First-principles data

orthorhombic Sn2Pd3Ni3 in Pmm2
functional: PET-OMat-S (machine-learned potential)
volume: 14.8 Å^3/atom

CsCl-type ZnY
functional: PBEsol
volume: 21.8 Å^3/atom
experimental value: volume 22.56 Å³/atom (diffraction)

orthorhombic Ti2ZrNbSi4 in Pmmm, +2.4% axial strain in the [001] direction
functional: PET-OMAD-S (machine-learned potential)
volume: 15.5 Å^3/atom

Fe3Co4Ni2Sn3 in P-3m1
functional: PET-OMat-S (machine-learned potential)
volume: 13.5 Å^3/atom

monoclinic Ni2Pd2GeSi3 in Pm, under biaxial strain of -0.75% in the (010) plane
functional: MACE-MPA-0 (machine-learned potential)
volume: 13.8 Å^3/atom

cubic MoMnBa2O6 in Fm-3m, under biaxial strain of +3% in the (001) plane
functional: PBEsol
volume: 13.4 Å^3/atom
experimental value: unstrained MoMnBa2O6 (Fm-3m): volume 13.69 Å³/atom (diffraction)

InB3N4 in C2/m
functional: LDA
volume: 10.3 Å^3/atom

tetragonal AuNi2SrGe in P4/nmm
functional: PBE
volume: 18.7 Å^3/atom

γ-CuTi-type AgTi
functional: revPBE
volume: 17.6 Å^3/atom
experimental value: AgTi (P4/mmm): volume 17.17 Å³/atom (diffraction)

WC-type NbN
functional: PBE
volume: 11.0 Å^3/atom
experimental value: volume 10.44 Å³/atom (diffraction)

GeSc2Sb2Te7 in P3m1
functional: rev-vdW-DF2
volume: 30.3 Å^3/atom

orthorhombic SnRu2Ba3O9 in Cmmm
functional: PBE
volume: 13.7 Å^3/atom

cubic ordered PbSe0.75S0.25 in Pm-3m
functional: PBE
volume: 29.4 Å^3/atom

tetragonal NiCu3 in I4/mmm, +2% axial strain in the [100] direction
functional: PET-MAD-S 1.6 (machine-learned potential)
volume: 11.2 Å^3/atom

tetragonal ordered InSb0.5As0.5 in P-4m2, under biaxial strain of +2% in the (001) plane
functional: PBE
volume: 33.6 Å^3/atom

monoclinic ordered Ge0.5Si0.5O2 in P21, under biaxial strain of -3.6% in the (100) plane
functional: PET-OMat-S (machine-learned potential)
volume: 14.4 Å^3/atom

tetragonal Mn3La4Sb8 in P-4m2
functional: PBE
volume: 27.5 Å^3/atom

bcc Fe
functional: AM05
volume: 10.8 Å^3/atom
experimental value: volume 11.78 Å³/atom (diffraction)

tetragonal RuMoRbAs2 in I-4m2
functional: PET-OMAD-S (machine-learned potential)
volume: 22.6 Å^3/atom

trigonal ordered In0.5Al0.5N in P3m1, under biaxial strain of +3% in the (0001) plane
functional: PET-OMat-S (machine-learned potential)
volume: 13.8 Å^3/atom

Mg5S4Se in R3m
functional: PET-MAD-S 1.6 (machine-learned potential)
volume: 23.4 Å^3/atom

GaAlP2 in Cm
functional: PBE
volume: 20.9 Å^3/atom

rhombohedral Zn4CdMgO6 in R3
functional: LDA
volume: 12.1 Å^3/atom

monoclinic Au4Pd in C2/m
functional: MACE-MPA-0 (machine-learned potential)
volume: 17.4 Å^3/atom